{"formula": "Pb2ZrSnO6", "sg": "Pmm2", "xc": "MACE-MPA-0 (machine-learned potential)", "volume [Å³ per atom]": 14.7}
{"formula": "Hf3Ge2", "sg": "P4/mbm", "case": "(100) surface, 14.2 Å film", "xc": "r2SCAN meta-GGA", "work function [eV]": 3.90}
{"formula": "NaAlSi", "sg": "P4/nmm", "case": "(100) surface, 12.3 Å film", "expt.": "bulk NaAlSi (P4/nmm): band gap 0 eV (a metal, no gap)", "xc": "PBE+D3(BJ)", "calculated band gap [eV]": 0.00}
{"formula": "titanium dioxide(B)", "expt.": "TiO2 (tetragonal (γ)): formation enthalpy -944 kJ/mol, or -3.26 eV/atom (298 K)", "xc": "DFT (PBEsol)", "remark": "doubtful: it includes the strain energy of another functional's geometry", "formation energy [eV per atom]": -3.10}
{"formula": "Ag", "sg": "Fm-3m", "case": "(001) surface, 12.0 Å film", "xc": "SCC-DFTB (tight binding)", "density of states within about 0.2 eV of the Fermi level [states/eV per atom]": 0.321}
{"formula": "silicon carbide", "sg": "Pm, monoclinic", "case": "O at the C position (O_{C}) (site 2 of 6), 1 in 12", "xc": "TPSS", "density of states within about 0.4 eV of the Fermi level [states/eV per atom]": 0.095}
{"formula": "LaSH", "sg": "P4/nmm", "case": "(100) surface, 4.1 Å film", "xc": "DFT (PBE)", "ionization potential [eV]": 5.31}
{"formula": "MoWS3Se", "sg": "P3m1, trigonal", "case": "neutral Mo-site vacancy (V_{Mo}) (next to 3 S and 3 Se), 36-atom cell, from the pure elements", "xc": "PBE+D3(BJ)", "formation energy [eV]": 5.74}
{"formula": "CsCl-type MgSc", "xc": "r2SCAN+rVV10", "density of states within about 0.2 eV of the Fermi level [states/eV per atom]": 1.063, "mean Fermi velocity [10⁵ m/s]": 3.627}
{"formula": "RuP", "sg": "Pnma", "case": "(100) surface, 11.0 Å film", "xc": "r2SCAN meta-GGA", "remark": "doubtful: it includes the strain energy of another functional's geometry", "surface energy [J/m²]": 2.31}
{"formula": "AlInPSb", "sg": "Cm, monoclinic", "xc": "DFT (PBEsol)", "hole mass (harmonic mean over directions) [m_e]": 0.112}
{"formula": "NaHg", "sg": "Cmcm", "case": "(001) surface, 8.0 Å film", "xc": "r2SCAN meta-GGA", "remark": "doubtful: it includes the strain energy of another functional's geometry", "surface energy [J/m²]": 0.34}
{"formula": "Ti2CGa MAX phase", "sg": "P63/mmc, hexagonal", "case": "Pb at the Ga position (Pb_{Ga}), 12.5% Pb", "xc": "r2SCAN meta-GGA", "density of states within about 0.4 eV of the Fermi level [states/eV per atom]": 0.339}
{"formula": "ordered NbAs0.25P0.75", "sg": "Pmm2, orthorhombic", "case": "Zr at the Nb position (Zr_{Nb}) (site 3 of 4), under -2% of biaxial strain in the (001) plane ({001} on the underlying tetragonal axes), 12.5% Zr", "xc": "DFT (PBEsol)", "density of states within about 0.4 eV of the Fermi level [states/eV per atom]": 0.435}
{"formula": "Si4GeC3", "sg": "P-43m, cubic", "case": "Ga at the Si position (Ga_{Si}), 12.5% Ga", "xc": "DFT-LDA", "density of states within about 0.4 eV of the Fermi level [states/eV per atom]": 0.200}
{"formula": "Zn5S2Se2Te", "sg": "Imm2, orthorhombic", "xc": "DFT (PBEsol)", "shear modulus (Hill average) [GPa]": 29.40, "Young's modulus (Hill average) [GPa]": 77.04, "Poisson's ratio (Hill average)": 0.310, "longitudinal speed of sound in a polycrystal [km/s]": 4.583, "transverse speed of sound in a polycrystal [km/s]": 2.405}
{"formula": "Zn2HfO4", "sg": "I41/amd, tetragonal", "case": "P at the O position (P_{O}), 1 in 16", "xc": "r2SCAN meta-GGA", "calculated gap between filled and empty levels [eV]": 0.000}
{"formula": "monoclinic molybdenum ditelluride", "case": "2D form, 1 layer", "xc": "DFT-LDA", "density of states within about 0.2 eV of the Fermi level [states/eV per atom]": 0.264}
{"formula": "Bi2Sb2SeTe5", "sg": "Pm, monoclinic", "case": "2D form, 1 layer", "xc": "DFT-LDA", "calculated band gap [eV]": 0.70}
{"formula": "orthorhombic nickel germanide", "sg": "Pnma, orthorhombic", "case": "(001)-oriented surface, 8.8 Å film", "xc": "DFT (PBE)", "density of states within about 0.2 eV of the Fermi level [states/eV per atom]": 0.506}
{"formula": "CuPt-ordered GaP0.5As0.5", "case": "(11-20)-oriented surface, 7.8 Å film", "xc": "DFT (PBEsol)", "electron affinity [eV]": 4.14}
{"formula": "alpha-cristobalite silica", "sg": "P41212, tetragonal", "expt.": "volume 14.27 Å³/atom (296 K, diffraction)", "xc": "DFT (PBE)", "volume [Å³ per atom]": 15.2}
{"formula": "ordered Sn0.25Si0.25Ge0.5", "sg": "Cm, monoclinic", "xc": "DFT (PBEsol)", "bulk modulus [GPa]": 58}
{"formula": "Co2Ag2Al3", "sg": "Cm, monoclinic", "case": "(010)-oriented surface, 4.3 Å film", "xc": "SevenNet-l3i5 (machine-learned potential)", "surface energy [J/m²]": 1.57}